Experimentally, NH3BH3 (Pmn21) has a volume of 8.22 Å³/atom (200 K, diffraction). We ran r²SCAN+rVV10 on orthorhombic NH3BH3 in Cmc2_1, no. 36 and found that its volume is 7.4 Å³/atom.

When monoclinic Be31CrO32 in Cm, no. 8 is calculated with r²SCAN, the density is 3.00 g/cm³, the energy above competing phases is 66 meV/atom and the cohesive energy is 6.20 eV/atom.

When orthorhombic Mg2Ag3Ga in Cmmm, no. 65 is calculated with r²SCAN, the mean energy of a set of vacancies is 0.23 eV.

We ran the study of doping limits (r²SCAN, against HSE06's band edges) on α-Sr3(PO4)2 in R-3m and found that its n-type doping limit below the conduction-band bottom is 2.15 eV and its p-type doping limit above the valence-band top is 1.00 eV.

When half-Heusler NbCoSb is calculated with r²SCAN, harmonic, the lowest optical phonon at Γ (negative if imaginary) by r2SCAN is 191 cm⁻¹, the highest phonon at Γ without the LO shift by r2SCAN is 219 cm⁻¹, the lowest phonon among the waves that double the cell (negative if imaginary) by r2SCAN is 73 cm⁻¹, the most imaginary phonon (negative, or 0 if there is none) by r2SCAN is 0 cm⁻¹, the top of the phonon spectrum by r2SCAN is 232 cm⁻¹ and the mean phonon frequency by r2SCAN is 151 cm⁻¹.

When a neutral Ag vacancy in monoclinic Ag2HgSnTe2Se2 in C2, no. 5 (silver-rich environment) is calculated with r²SCAN+rVV10, the formation energy is 0.29 eV.

When Ni2MnTe3 in P63/mmc is calculated with rev-vdW-DF2, the density is 7.90 g/cm³, the energy above competing phases is 78 meV/atom and the states at Fermi level is 0.73 per eV per atom.

When Ca8NiCoNb8O24 in P-1 (no spin) is calculated with r²SCAN, the density is 5.18 g/cm³, the cohesive energy is 6.24 eV/atom and the states at Fermi level is 0.217 per eV per atom.